{"formula": "C₂H₈N₄O₃", "sg": "P2₁/c", "case": "under an applied pressure of 1 GPa", "xc": "HSE06+D3(BJ)", "calculated band gap [eV]": 6.9}
{"formula": "MnSn₂TaO₈", "sg": "Cmm2", "xc": "HSE", "calculated band gap [eV]": 2.3}
{"formula": "HfV₂WO₁₀", "sg": "P4", "case": "under an applied pressure of 2.5 GPa", "xc": "r²SCAN", "calculated band gap [eV]": 1.3}
{"formula": "Pb₂ZnSeTe₂", "sg": "I4/mmm", "xc": "OFR2", "remark": "doubtful: the gap is so narrow that the bands may be crossed or inverted", "calculated band gap [eV]": 0.1}
{"formula": "La₃Pd₄Cu₄", "sg": "Immm", "case": "under uniaxial strain of +1.5% in the [100] direction", "xc": "WC", "calculated band gap [eV]": 0.0}
{"formula": "Ag₂Co₂TiSe₆", "sg": "P3̄1m", "xc": "rMS-RPBEl", "calculated band gap [eV]": 0.2}
{"formula": "AgNCO", "sg": "R3m", "case": "lattice parameters set to NaNCO values", "xc": "HSE", "calculated band gap [eV]": 3.2}
{"formula": "ScGaF₆", "sg": "R3̄", "xc": "DD-r2SCANH", "calculated band gap [eV]": 12.7}
{"formula": "Mo3S4Se2", "sg": "Cm", "case": "at 2 GPa", "xc": "GW (G0W0 from HSE06)", "calculated band gap [eV]": 1.3}
{"formula": "Mg₂Zr₂Sc", "sg": "I4/mmm", "xc": "optPBE-vdW", "calculated band gap [eV]": 0.0}
{"formula": "Pb₅S₂Se₂Te", "sg": "C2/m", "xc": "HSE", "calculated band gap [eV]": 0.9}
{"formula": "SeOI2", "sg": "P21/c", "case": "at 1 GPa", "xc": "CAM-B3LYP", "calculated band gap [eV]": 4.6}
{"formula": "TiCoGe", "sg": "P6̄2m", "xc": "PBEsol+DMFT", "calculated band gap [eV]": 0.0}
{"formula": "VPd₂", "sg": "Immm", "case": "-1% biaxial strain parallel to (010)", "xc": "r2SCAN+SOC", "calculated band gap [eV]": 0.0}
{"formula": "NbNi₂", "sg": "P6₃/mmc", "case": "-2% biaxial strain parallel to (0001)", "xc": "r²SCAN", "calculated band gap [eV]": 0.0}
{"formula": "Ta₂O₅", "sg": "C2/m", "case": "under uniaxial strain of +1.6% in the [001] direction", "xc": "DD-r2SCANH", "calculated band gap [eV]": 6.0, "measured": "Ta2O5 (phase not stated): band gap = 4.0 eV (n-type)"}
{"formula": "ZrPt₄Au₄", "sg": "I4/mmm", "xc": "GGA-PBEsol", "calculated band gap [eV]": 0.0}
{"formula": "N", "sg": "P6₃/mmc", "case": "under an applied pressure of 1.5 GPa", "xc": "HSE06+D3", "calculated band gap [eV]": 8.7, "measured": "N2 (Pa-3): optical gap = 8.5 eV (film, 6 K, VUV absorption)"}
{"formula": "delafossite AgGaO₂", "sg": "R3̄m", "case": "+0.75% biaxial strain parallel to (0001)", "xc": "HSE", "calculated band gap [eV]": 2.0, "measured": "unstrained AgGaO2 (3-layer polytype, R-3m): band gap = 2.5 eV (powder, diffuse reflectance)"}
{"formula": "V₂MoTe₆", "sg": "C2/m", "case": "+1.5% [100] uniaxial strain, lateral dimensions fixed", "xc": "HSE06+D3(BJ)", "calculated band gap [eV]": 0.0}
{"formula": "YH₃", "sg": "Pmmn", "xc": "DD-r2SCANH", "calculated band gap [eV]": 1.6, "measured": "YH3 (hexagonal, P-3c1): optical gap = 2.63 eV"}
{"formula": "GaAl₂B₂P₅", "sg": "R3m", "xc": "GW (G0W0 from r2SCAN)", "calculated band gap [eV]": 1.6}
{"formula": "Ag2Co3", "sg": "I4/mmm", "xc": "MVS", "calculated band gap [eV]": 0.0}
{"formula": "CdZn₃S₃Se", "sg": "P3m1", "xc": "HSE06@PBE", "calculated band gap [eV]": 1.7}